* Mg2PbSe3 (C2/m): MACE-MPA-0+D3(BJ) (machine-learned potential) volume 22.9 Å³ per atom
* TaNb2Sb3 (I41md): HISS volume 20.6 Å³ per atom
* Zr2AuCu (P4/mmm): PET-OMat-S (machine-learned potential) (remark: doubtful: it relaxed to a cell whose proportions differ from the given one's by over 8%) volume 18.8 Å³ per atom
* CaAgCuSi2 (I-4m2), at 1.5 GPa: HISS volume 17.5 Å³ per atom
* Ti4Pt3Cu (Pmmm): hybrid DFT (HSE06) volume 14.9 Å³ per atom
* CuAgHgSnS4 (I-4): PET-MAD-S 1.6 (machine-learned potential) volume 23.0 Å³ per atom
* Ag2PbGeCl6 (R3): hybrid DFT (HSE06) volume 29.3 Å³ per atom
* GaAsO4 (C222_1): AM05 volume 15.7 Å³ per atom [observed: GaAsO4 (P3121): volume 13.63 Å³/atom (293 K, diffraction)]
* K2ScSbTe4 (P2/m): DFT (r2SCAN) volume 34.3 Å³ per atom
* Si4Ge3C (Cm): hybrid DFT (HSE06) volume 18.2 Å³ per atom
* Pb3Cd2SeTe4 (R-3m): DFT (PBEsol) volume 29.7 Å³ per atom
* Ge5Si (I-4m2): SOGGA volume 22.0 Å³ per atom
* Mg2Hf2Pd (I4/mmm): DFT (r2SCAN) volume 20.3 Å³ per atom
* Ta4W (R-3m), uniaxial [11-20] strain of -1.5%: DFT (r2SCAN) volume 17.5 Å³ per atom
* MgHgGe2As4 (I-4), +1.2% uniaxial strain along [001]: r2SCANh volume 24.9 Å³ per atom
* MoTe2 (P-6m2), (0001) biaxial strain, ε = +3%: r2SCAN+rVV10 volume 29.8 Å³ per atom [observed: unstrained MoTe2 (P63/mmc): volume 24.96 Å³/atom (diffraction)]